Computed values

β-Si3N4 | r2SCAN | computed largest gap near EF: 4.969 eV | computed E_LUMO − E_HOMO: 4.969 eV [experimental value: Si3N4 (amorphous): band gap 5.0 eV (298 K)]
Sn2Si5Ge7 (Imm2), neutral silicon antisite on the tin site, 28-atom cell | HSE06@PBE | computed largest gap near EF: 0.865 eV | computed E_LUMO − E_HOMO: 0.865 eV
ZnBeO2 (I-42d), neutral missing oxygen atom, 32-atom cell | r2SCAN | computed largest gap near EF: 2.216 eV | computed E_LUMO − E_HOMO: 2.216 eV
beta-GaSe, cadmium dopant on a gallium site, 1 in 16 | r2SCAN+D3(BJ) (remark: doubtful: the moment doesn't fit the electron count, so bands are partly filled on this k-mesh) | computed largest gap near EF: 0.978 eV | computed E_LUMO − E_HOMO: 0.000 eV [experimental value: undoped GaSe (P63/mmc): band gap 2.0 eV]
InTe, 2D sheet | PBEsol | computed largest gap near EF: 1.641 eV | computed E_LUMO − E_HOMO: 1.641 eV
ordered ZrSnS3.5Se0.5 (Cm) | HSE06@PBE | computed largest gap near EF: 1.104 eV | computed E_LUMO − E_HOMO: 1.104 eV
ordered W0.75Mo0.25Se2 (Pmm2), chlorine dopant on a selenium site (site 2 of 4), 1 in 16 | optB88-vdW (remark: doubtful: the cell's symmetry or starting geometry may have kept it from a lower structure) | computed largest gap near EF: 0.680 eV
Zn2MgO3 (P3m1) | r2SCAN0 | computed largest gap near EF: 3.941 eV | computed E_LUMO − E_HOMO: 3.941 eV [experimental value: Zn2MgO3 (alloy, P63mc): band gap 3.99 eV (film, optical transmission)]